Simulation summary

## CdHgTe2 in P-6m2
revTPSS results
Fermi velocity averaged over the Fermi surface: 2.772 10⁵ m/s

## CuSiSb2 in P4/mmm, tetragonal, at p = 6 GPa
DFT-PBEsol results
remark: doubtful
Fermi velocity averaged over the Fermi surface: 10.30 10⁵ m/s

## omega-phase Ti
DFT-r2SCAN results
Fermi velocity averaged over the Fermi surface: 2.254 10⁵ m/s

## MnTe in P63/mmc, +2.4% biaxial strain in the (0001) plane
TPSS results
Fermi velocity averaged over the Fermi surface: 3.046 10⁵ m/s
maximum site-projected spin moment: 3.919 μB
measured: MnTe (P63/mmc): ordered moment 4.62 μB (for Mn, at 2 K, by neutron diffraction, on a single crystal)